First-principles data

[GGA-PBEsol] Fe3Ga3N4Cl4 (Imm2), +0.8% biaxial strain in the (001) plane: longest distance from N to its first shell of neighbours = 2.030 Å, strain normal to the (001) plane = -0.908 %
[LDA] rock-salt ZrN (Fm-3m): density of states within about 0.2 eV of the Fermi level = 0.309 states/eV per atom, mean Fermi velocity = 10.77 10⁵ m/s, shear modulus (Hill average) = 178.0 GPa, Young's modulus (Hill average) = 442.3 GPa, elastic constant C11 = 640.2 GPa, elastic constant C12 = 109.3 GPa; vs experiment: shear modulus = 153 GPa (rock salt, average shear modulus), Young's modulus = 510 GPa (fcc), C11 = 471 GPa (rock salt), C12 = 88 GPa (rock salt)
[LDA] rutile SnO2 (P42/mnm), +1.5% uniaxial strain along [001]: volume = 12 Å³ per atom; vs experiment: unstrained SnO2 (P42/mnm): volume = 11.91 Å³/atom (diffraction)
[HSE03] Al₄P₃As (R3m), shear strain of +6.75% between the [11̄00] and [0001] directions: theoretical band gap = 1.6 eV
[PET-OMat-S (machine-learned potential)] Ba₂CeWS₆ (P4/mmm): volume = 26 Å³ per atom
[r²SCAN] Ti₃Nb₂N₅ (Immm), +1% (001) biaxial strain (remark: doubtful): energy relative to the unstrained cell = 3.108 meV/atom
[r²SCAN] AgInV₂O₆ (Cmcm): largest spin moment on one atom = 1.050 μB
[HSE] NaVOH3 (P-1), on the lattice of NaNbOH3: magnetic moment = 0.2 μB per atom
[PBE+U] CdCo₇O₈ (Cm): theoretical gap between filled and empty bands at the mesh's k-points, which can be wider than the band gap (0 if under 0.1 eV) = 0.68 eV
[B3LYP] Cu₂InGaO₄ (P3̄m1): theoretical smallest direct gap = 3.338 eV
[GGA-PBE] Al₅Co₂MnPtNi (Pm), constrained to the Fe₅Co₂MnPtNi lattice: density of states within about 0.2 eV of the Fermi level = 0.370 states/eV per atom, spin polarisation near the Fermi level = -9.48 %, largest spin moment on one atom = 1.340 μB
[MACE-MPA-0 (machine-learned potential)] SnSi3C4 (P-43m), +1.6% uniaxial strain along [111]: volume = 12 Å³ per atom
[GGA-PBE] BaCaF₄ (R3̄m), -0.75% (112̄0) biaxial strain (remark: doubtful): hole mass (harmonic mean over directions) = 3.593 m_e
[GFN1-xTB (tight binding)] B₂NP (P3̄m1): volume = 10 Å³ per atom
[r²SCAN] 4H-ZnS (P6₃mc): electron effective mass = 0.19 electron masses; vs experiment: ZnS (phase not stated): electron mass = 0.28 m_e (at Γ)
[GW (G0W0 from LDA)] SnPbBr₄ (P2/m): theoretical band gap = 3.1 eV
[GGA-PBEsol] wurtzite AlP (P6₃mc): volume = 21 Å³ per atom
[PET-OMat-S (machine-learned potential)] SnSi5C6 (P3m1), at 3 GPa: lowest optical phonon at the zone centre (negative if imaginary) = 87.64 cm⁻¹
[GGA-PBEsol] Li₂O (Pn3̄m) (remark: doubtful: the cell is unstable against strain in DFT): elastic constant C11 = 47.33 GPa, elastic constant C12 = 56.52 GPa, elastic constant C44 = 32.36 GPa
[LDA] Li₃SrScTe₄ (P4̄3m): volume = 32 Å³ per atom
[GGA-PBEsol] Zn₂Al₃ (C2/m): shortest distance from Al to its first shell of neighbours = 2.778 Å, longest distance from Al to its first shell of neighbours = 2.839 Å
[rev-vdW-DF2] Ga₂InN₂Sb (P3m1): volume = 18 Å³ per atom
[PET-OMat-S (machine-learned potential)] PtRuGeSi (Pm): bulk modulus = 176 GPa
[GGA-PBEsol] TaNb₃As₂P₂ (Cm), ε_[010] = -2.4%, uniaxial: theoretical band gap = 0.0 eV
[MACE-MPA-0 (machine-learned potential)] Ge₂ZrHfO₆ (Amm2) (remark: without LO-TO splitting): highest zone-center phonon = 696 cm⁻¹
[PBE0] sulvanite (Cu₃VS₄): theoretical band gap = 2.8 eV; vs experiment: band gap = 1.3 eV (infrared absorption edge)
[GGA-PBEsol] CaSnF6 (R-3): theoretical band gap = 5.7 eV
[SevenNet-l3i5 (machine-learned potential)] TaMoCN (P3m1), shear strain of +2.4% between the [0001] and [11̄00] directions: energy relative to the unstrained cell = -1.746 meV/atom, shear stress = -1.812 GPa
[GGA-PBE] H2HfWO6 (R-3): hole mass (harmonic mean over directions) = 0.813 m_e
[GGA-PBE] V3RhB3 (Cmcm): volume = 10 Å³ per atom
[GGA-PBEsol] ScAlN₂ (C2/m), shear strain of +3% between the [010] and [100] directions: hole mass (harmonic mean over directions) = 0.414 m_e, energy relative to the unstrained cell = 3.788 meV/atom, shear stress = 4.111 GPa
[revPBE] cubic Cs₂SnBr₆: shear modulus (Hill average) = 2.52 GPa, Young's modulus (Hill average) = 6.43 GPa, elastic constant C11 = 7.63 GPa, elastic constant C12 = 3.29 GPa, elastic constant C44 = 2.79 GPa